1. 2H-AgAlO$_2$, +0.75% equibiaxial strain in (11$\bar{2}$0): GAM (remark: without LO-TO splitting) highest optical phonon frequency at Γ 723 cm⁻¹ [experimental value: unstrained AgAlO2 (3-layer polytype, R-3m): highest zone-centre phonon = 711 cm⁻¹ (powder, Raman)]
2. α-ZnCl$_2$: DFT (PBEsol) lowest optical phonon frequency at Γ (imaginary shown as negative) 66.94 cm⁻¹
3. Y$_3$LuGa$_3$B (Cm): r2SCAN meta-GGA heat of formation -0.55 eV atom⁻¹
4. AlBN2 (Pm), +1.5% biaxial strain in the (100) plane, other dimensions held: r2SCAN+rVV10 calculated energy band gap 1.97 eV